Simulation summary

crystal  symmetry  system  theory  result  experiment
TaRuPt₂  P4/mmm  -  r2SCAN  unit-cell edge length a 3.865 Å; cell parameter along the c axis 4.046 Å  -
V₆Ni₇  R3̄m  -  r2SCAN  unit-cell edge length a 4.643 Å; cell parameter along the c axis 24.66 Å  -
TiPd₂Zn  I4/mmm  -  r2SCAN  unit-cell edge length a 3.953 Å; cell parameter along the c axis 7.441 Å  -
Na2Cu2ZrS4  C2/m  -  HSE06  unit-cell edge length a 13.73 Å; b lattice parameter 3.740 Å; cell parameter along the c axis 7.074 Å; D_calc 3.886 g/cc; mean nearest-neighbour (NN) spacing 2.463 Å; ∠(a, c) of the conventional cell 112.6 °  a = 13.657, b = 3.72, c = 7.025 Å (single crystal, 113 K, single-crystal X-ray diffraction, on the paper's own axes)
ZrPdSi  Pnma  -  r2SCAN  unit-cell edge length a 6.643 Å; b lattice parameter 3.893 Å; cell parameter along the c axis 7.616 Å  a = 6.59, b = 3.89, c = 7.57 Å (quoted from experiment, on the paper's own axes)
CoAg₂CuSn₄  P2/m  -  r2SCAN  unit-cell edge length a 5.399 Å; b lattice parameter 4.153 Å; cell parameter along the c axis 7.201 Å  -
Chevrel-phase Mo₆AgSe₈  -  -  r2SCAN  unit-cell edge length a 9.806 Å; cell parameter along the c axis 11.34 Å  a = 9.65, c = 11.3 Å (rhombohedral, hexagonal axes)
V₅W₂Cr  I4/mmm  -  r2SCAN  unit-cell edge length a 4.259 Å; cell parameter along the c axis 12.00 Å  -
Fe₃Ir  P4/mmm  -  PBEsol  unit-cell edge length a 4.123 Å; cell parameter along the c axis 2.884 Å  -
Hf₂VS₄Te₂  -  sheet  r2SCAN  unit-cell edge length a 3.556 Å; b lattice parameter 19.42 Å; vertical height h between the lowest and highest atoms 3.695 Å  -
Al2NAs  P3m1  -  r2SCAN  unit-cell edge length a 3.533 Å; cell parameter along the c axis 5.892 Å  -
Ge₂SiN₄  R3m  -  PBEsol  unit-cell edge length a 5.709 Å; cell parameter along the c axis 13.97 Å; D_calc 5.796 g/cc; mean nearest-neighbour (NN) spacing 1.866 Å; Si–neighbour distance averaged over the 4 closest atoms 1.861 Å  -